We ran GFN1-xTB (tight binding) on α-Si3N4 (P31c) (at 3 GPa) and found that its theoretical lowest direct band-gap energy E$_{dir}$ is 4.893 eV. Measurements on Si3N4 (P31c) at ambient pressure find an optical gap of 5.6 eV (powder, diffuse reflectance edge). When ordered CdTe$_{0.5}$Se$_{0.5}$ (Cm) (-1.5% uniaxial strain along [010]) is calculated with r2SCAN+D3(BJ), the CBM effective mass is 0.09 mₑ. We ran PBE on K$_{2}$PdF$_{4}$ (potassium tetrafluoropalladate(II)) (I4/mmm) (-2% biaxial strain in the (001) plane) and found that its mean density of states in a window of roughly ±0.2 eV centred on E$_{F}$ is 0.259 states/eV per atom, its strain energy per atom is 3.944 meV/atom and its average in-plane normal stress (+ tensile, − compressive) is -1.508 GPa. When ordered Sn$_{0.75}$Si$_{0.25}$ (P3m1) (-2.25% uniaxial strain along [0001], other dimensions held) is calculated with GFN1-xTB (tight binding), the strain energy per atom is 4.521 meV/atom and the stress along the uniaxial loading direction (positive for tension) is -1.994 GPa. We ran r2SCAN+D3(BJ) on a two-dimensional (2D) nanosheet of NaSbSeTe (-2.4% uniaxial strain along a shortest lattice vector) and found that its E$_{vac}$ − E$_{VBM}$ is 4.41 eV. When InSc$_{2}$N$_{3}$ (Immm) (-3.6% uniaxial strain along [100], other dimensions held) is calculated with AM05, the theoretical lowest direct band-gap energy E$_{dir}$ is 1.576 eV. We ran r2SCAN+D3(BJ) on InB5N6 (P-62m) and found that its unit-cell parameter a is 4.638 Å, its length of lattice vector c is 6.413 Å, its density ρ is 3.516 g/cm^3 and its mean nearest-neighbour distance is 1.514 Å. We ran PBEsol on As (Pm-3m) and found that its mean density of states in a window of roughly ±0.2 eV centred on E$_{F}$ is 0.422 states/eV per atom and its mean magnitude of the group velocity on the Fermi surface is 16.03 10⁵ m/s.